## stannite Cu2CdSiTe4 [I-42m]
HSE06 with spin-orbit coupling, on the junction's k-mesh results
calculated SOC-included band gap of the junction's host crystal: 1.07 eV

## BeMgSi2P4 [I-4, #82]
derived from AMSET without the carriers' screening of phonons (r²SCAN's bands fitted to HSE06's, with spin-orbit coupling), and from the phonons' Boltzmann equation (r²SCAN) results
peak n-type ZT at 600 K with the lattice thermal conductivity scaled from 300 K: 0.0764

## Bi2S3O12 [C2/c, #15]
HSE results
high-frequency dielectric constant ε∞: 2.94
frequency of the softest optical mode at the Brillouin-zone center: 34 cm-1
highest phonon frequency at Γ with the non-analytical term correction: 1268 cm-1

## GaFeMn [Pnma, #62], j: 0.3, double counting: fixed, bands: r2scan, kelvin: 600, wavelength: 5000
r²SCAN+DMFT at 600 K with J = 0.3 eV and a fixed double counting results
energy gap of the paramagnetic phase in the DMFT optical-response calculation: 0.0 eV
reflectivity at 5000 nm (DMFT): 85 %
optical absorption coefficient α at λ = 5000 nm (DMFT): 30.0 per μm
ratio of DMFT to DFT optical spectral weight up to 0.5 eV: 90 %
solar absorptance αs of the smooth metallic surface (DMFT): 40.5 %
DMFT luminous transmittance of a 10 nm thick metallic film: 27 %

## ordered Mg0.4Cd0.6Te0.2S0.8 [I-4m2, #119]
HSE results
calculated E_gap: 1.7 eV

## ZnN2H4Te [P21]
HSE results
calculated E_gap: 3.3 eV

## W2Na2O7 [Cmc21, #36]
r²SCANh results
atomic volume: 12 Å^3/atom
experimental value: W2Na2O7 (Cmce): volume = 14.36 Å³/atom (diffraction)

## SrNi2(AsO4)2 [R-3]
r²SCAN+U results
ρ: 5.11 g/cm3
E_hull (compound itself excluded from the hull): 5 meV atom⁻¹

## In3AsTe3 [Cm, #8]
r²SCAN results
phonon mean free path at which the normalized cumulative κL reaches 0.5 (BTE with r2SCAN, T = 300 K): 29.5 nm
four-phonon scattering fraction for heat-carrying modes at 300 K from the Boltzmann transport equation with r2SCAN: 24.1 %
r2SCAN gain in phonon thermal conductivity at 300 K with all elements monoisotopic: 1.01 %

## Cu3YSe3 [R-3, #148]
HSE results
calculated E_gap: 2.0 eV
experimental value: Cu3YSe3 (trigonal, P-3): band gap = 0.88 eV (thermal gap from conductivity)

## CuTl2Br4 [P4/mmm, #123]
r²SCAN results
formation energy from the elements: -0.7 eV per atom

## Cu
r²SCAN results
ρ: 9.25 g/cm3
E_hull (compound itself excluded from the hull): -2 meV atom⁻¹
cohesive energy per atom: 3.89 eV per atom
total DOS at the Fermi energy: 0.28 per eV per atom
experimental value: density = 8.93 g/cm³ (wire), cohesive energy = 80.4 kcal/mol (bulk)

## MnNiAl [P63/mmc]
r²SCAN results
remark: the magnetic order is undecided
net magnetization: 1.3 Bohr magnetons per atom

## CdNa6I8 [Fm-3m, #225]
HSE results
calculated E_gap: 3.6 eV

## HfZnN2 [P3m1, #156]
r²SCAN results
largest principal value of the r2SCAN BTE lattice thermal conductivity tensor at 300 K: 9.48 W/(m K)

## Co2Si3 [P63/mmc, #194], (0001) facet, ISPIN = 1
r²SCAN results
work function φ: 4.8 eV

## GaIn2Cu3Se6 [C2, #5]
Boltzmann equation in r²SCAN results
maximum-to-minimum directional phonon thermal conductivity ratio at 300 K from the r²SCAN functional: 1.07
r2SCAN phonon thermal conductivity κph in the direction of poorest heat conduction at 300 K: 5.38 W/(m K)
mean phonon Γ/ω (r2SCAN, 300 K): 2.8 %
direction-averaged lattice contribution to the thermal conductivity at 300 K from Boltzmann transport theory at the r2SCAN level: 5.59 W/(m K)

## orthorhombic GaLiSe2
r²SCAN+rVV10 results
net magnetization: 0.0 Bohr magnetons per atom

## In4As3Se [I-42m, #121]
r²SCAN+rVV10 results
bulk modulus B: 50 GPa

## Sn3Rh2S3 [R-3, #148]
r²SCAN results
shear modulus of elasticity: 59 GPa
Young's modulus of elasticity: 149 GPa

## InWTi2 [Fm-3m, #225]
r²SCAN results
calculated E_gap: 0.0 eV

## SnSi2S6 [C2/c]
r²SCAN+rVV10 results
shear modulus of elasticity: 19 GPa
Young's modulus of elasticity: 47 GPa

## CuHf3O [Cmcm, #63]
the Boltzmann equation for a metal (on r²SCAN's electron-phonon coupling, with PBEsol's spin-orbit correction) results
r2SCAN electron mean free path at 300 K, including any spin-orbit correction: 1.9 nm
r2SCAN electron-phonon resistivity at 300 K, SOC-corrected where applicable: 95.35 μΩ·cm
line resistivity at 8 nm linewidth and 300 K (square cross-section, r2SCAN with any spin-orbit coupling correction): 60.0 μΩ·cm
r2SCAN Drude scattering time τ of electrons at 300 K, including any SOC correction: 4.4 fs
resistivity along the most resistive direction divided by that along the least resistive (r²SCAN, any spin-orbit correction included): 3.12
electrical resistivity due to phonon scattering at 300 K in the direction of highest conductivity (r²SCAN plus any spin-orbit coupling correction): 53.05 μΩ·cm

## SnHgSr [P63mc, #186], pH: 7
a Pourbaix diagram (r²SCAN, with tabulated energies of ions and oxides) results
Pourbaix decomposition energy at pH 7 and 1.23 V: 4.00 eV per atom
proportion of atoms other than O and H forming aqueous or gaseous species at 1.23 V and pH 7: 67 %
volume ratio of oxygen-containing solid products to the parent phase at pH 7 and 1.23 V: 0.4